First-principles data

Within TPSS, SnSi$_6$C (010) in Cm (t$_{film}$ = 7.3 Å) is found to have an electron affinity (EA) of 4.47 eV. As measured, bulk Pb0.8Sn0.2S (alloy, Pnma) has a band gap of 1.22 eV (295 K, diffuse reflectance). Within hybrid DFT (HSE06), the (010) surface of Pb4SnS5 in C2/m (8.3 Å film) is found to have a calculated band gap E$_g$ of 1.75 eV. Within DFT (PBEsol), the Ca-Ni-Ga compound Ca$_3$NiGa$_3$ in P-1 is found to have an a-axis length of 4.113 Å, a b-axis lattice constant of 5.864 Å and a unit-cell parameter c of 13.99 Å. Within DFT (PBEsol), a neutral vacant phosphorus site (Va$_{P}$) in BaScP$_2$O$_8$ in P-3m1 (vs. pure elements, 36 atoms/cell) is found to have a defect formation energy of 14.05 eV. Chlorine-site tellurium (Te$_{Cl}$) in a sheet of CaZnAsCl (1/8 substitution) was studied in DFT (r2SCAN) (remark: doubtful: the moment doesn't fit the electron count, so bands are partly filled on this k-mesh), where its calculated widest DOS gap near the Fermi level E$_F$ equals 1.203 eV and its calculated HOMO-LUMO gap equals 0.000 eV. Within DFT-LDA, oxygen-site sulfur (S$_{O}$) (site 2 of 3) in BaO$_6$Cl$_2$ in Fdd2 (1/24 substitution) (remark: doubtful: it includes the strain energy of another functional's geometry) is found to have a substitutional energy of 2.55 eV. Within SCAN+rVV10, the La-Ag-Al compound La$_2$AgAl$_7$ in P4mm is found to have a D(E) averaged from about 0.4 eV below to about 0.4 eV above E$_F$ of 0.357 states/eV per atom. Tellurium-site chlorine (Cl$_{Te}$) (site 2 of 4) in WSTe in Cm (25% Cl-doped) was studied in r2SCAN+rVV10, where its a-axis length equals 27.36 Å, its b-axis lattice constant equals 3.267 Å, its unit-cell parameter c equals 5.744 Å, its average distance from the impurity site to the 3 nearest atoms equals 2.559 Å and its change in average atomic volume equals -4.502 %.